Task: estimate the PET-OMAD-S (machine-learned potential) result for AgBiTe2 [P4/mmm].
Answer: volume 28.5 Å³ per atom
Experimentally, AgBiTe2 (P-3m1) has a volume of 29.89 Å³/atom (diffraction).

Q: What does SOGGA11 give for AuCuS [Cmcm]?
A: The volume is 18.8 Å³ per atom.

Q: What does PBEsol give for Sc2MnTeO8 [Cmmm] (spins alternating (001) planes)?
A: The volume is 11.2 Å³ per atom.

Q: What does optB88-vdW give for Ag2Pd3Sn [Cmmm]?
A: The volume is 17.1 Å³ per atom.

Task: estimate the r2SCAN result for Co3IrRu3 [R3m] (remark: doubtful).
Answer: volume 12.8 Å³ per atom

Task: estimate the vdW-DF3-opt1 result for NiSe2 [P-3m1].
Answer: volume 17.5 Å³ per atom
In experiments on NiSe2 (Pa-3), the volume is 17.65 Å³/atom (diffraction).

Task: estimate the r2SCAN result for BaAgP [P63/mmc].
Answer: volume 26.4 Å³ per atom
In experiments on it, the volume is 25.76 Å³/atom (diffraction).

Task: estimate the vdW-DF-cx result for AlBiCl6 [R-3].
Answer: volume 23.9 Å³ per atom
When AlBiCl6 (P21/c) is measured, the volume is 29.79 Å³/atom (diffraction).